[DFT-r2SCAN] CuSc2PS2 (R3m, #160): volume = 18.4 Å3/atom
[DFT-r2SCAN] Gd3O4Cl (R-3m, #166): formation energy = -3.55 eV/atom
[rev-vdW-DF2] vacancy-ordered double perovskite Cs2TeBr6 (Fm-3m): volume = 36.0 Å3/atom; vs observed: volume = 35.85 Å³/atom (diffraction)
[DFT-PBE] BaCuAu (P-6m2), (10-11) surface: surface energy = 0.48 J/m2
[DFT-r2SCAN] kuksite (Pb3Zn3TeO6(PO4)2): formation energy = -1.83 eV/atom
[r2SCAN+rVV10] KBCl4 (I-42m, #121): magnetic moment per atom = 0.00 μB/atom
[r2SCAN+rVV10] BaMgZnI6 (Pc, #7): mass per unit volume = 4.71 g/cm3, atomisation energy per atom = 2.87 eV/atom
[VASP (PBEsol)] aluminum-doped 4H-SiC with a doping concentration of 10^20 cm⁻³, annealed at 1200 °C after growth at 2000 °C, an anion share of 0.5 and a hydrogen pressure of 10^−1 bar (remark: hydrogen from H2 or its compound with the anion, whichever gives it the lower chemical potential; in holes, at the solubility limit): log10 of the maximum achievable doping in cm⁻³ = 20.45
[r2SCAN+rVV10] Ba2ZnBiN (P21/m, #11): magnetic moment per atom = 0.00 μB/atom
[DFT-r2SCAN] TlOF (P-43m): formation energy = -1.28 eV/atom
[DFT-r2SCAN] YNi2B2C (I4/mmm, #139): magnetic moment per atom = 0.00 μB/atom
[VASP (PBEsol with hybrid band edges)] CdTe–35% CdSe solid solution with 10^18.5 cm⁻³ P doping, grown at 1000 °C (anion share 0.3) (remark: in holes, at the solubility limit): log10 of the maximum achievable doping in cm⁻³ = 16.13
[our DFT code (PBEsol)] HfO2: polar orthorhombic HfO2 with 1 C and 1 Zr added, and 1 Hf and 2 O removed, in charge state +2, structure 55b189: energy relative to the initial configuration = -0.64 eV
[r2SCAN+rVV10] Tl2Zn3S4 (P-4m2, #115): volume = 22.1 Å3/atom
[DFT-r2SCAN] GdY2Zn3 (P-3m1, #164): largest atom-resolved magnetic moment = 7.30 μB, spontaneous magnetization = 0.70 T, absolute value of the spin polarization at EF = 3 %, energy of the lowest non-ferromagnetic order relative to the ferromagnetic state = 9 meV per magnetic atom
[DFT-PBEsol] strained Si(111) (+0.7%) functionalized with ⅔ monolayer of H and ⅓ monolayer of I: ΔE_graft = -0.264 eV per site